Q: What does vdW-DF-cx give for trigonal tin antimonide (No. 164)?
A: The calculated electronic band gap is 0.0 eV.
In experiments on SnSb (alloy, R-3m), the band gap is 0 eV (metallic, no gap).

Q: What does r²SCAN give for orthorhombic TiPN₃ (No. 38) (no spin)?
A: The calculated electronic band gap is 0.9 eV.

Task: estimate the r2SCAN+rVV10 result for NaGaCl4 (I-42m).
Answer: calculated electronic band gap 4.8 eV

Task: estimate the HSE06 result for tetragonal aluminum tetraoxycarbide (No. 82).
Answer: calculated electronic band gap 4.5 eV

Q: What does HSE06 give for orthorhombic Rb₂HfAs₂ (rubidium hafnium arsenide) (No. 72)?
A: The calculated electronic band gap is 1.2 eV.

Q: What does HSE06 give for monoclinic ordered Cs₀.₅Rb₀.₅Br₃ (No. 11)?
A: The calculated electronic band gap is 3.3 eV.

Task: estimate the G0W0 with spin-orbit coupling result for Cs2SnBi2 (Ibam).
Answer: calculated electronic band gap 0.9 eV

Q: What does HSE06 give for orthorhombic Sc₂(CO₃)F₄ (No. 38)?
A: The calculated electronic band gap is 6.7 eV.